First-principles data

Q: What does MACE-MPA-0 (machine-learned potential) give for ordered Sn$_{0.375}$Ge$_{0.25}$Si$_{0.375}$ in P3m1?
A: The volume is 26 Å³ per atom.

Task: estimate the GGA-PBEsol result for TaSi2 in C2/m (-2% uniaxial strain along [001]).
Answer: volume 16 Å³ per atom
Measurements on unstrained TaSi2 (P6422) find a volume of 14.47 Å³/atom (diffraction).

Q: What does GGA-PBEsol give for CoNi4Cu3 in P2/m (+2% biaxial strain in the (001) plane)?
A: The volume is 11 Å³ per atom.

Q: What does PET-OMat-S (machine-learned potential) give for CrB$_{3}$ in R$\bar{3}$m?
A: The volume is 7 Å³ per atom.

Q: What does GGA-PBEsol give for LaLuRu$_{2}$O$_{6}$ in R3?
A: The volume is 13 Å³ per atom.

Task: estimate the BEEF-vdW result for Zr2TiVS8 in P-3m1.
Answer: volume 23 Å³ per atom

Q: What does PET-OMat-S (machine-learned potential) give for VNi$_{3}$Se$_{4}$ in P$\bar{4}$2m?
A: The volume is 20 Å³ per atom.

Q: What does r2SCAN meta-GGA give for YAu$_{3}$O$_{6}$ in C2/m?
A: The volume is 14 Å³ per atom.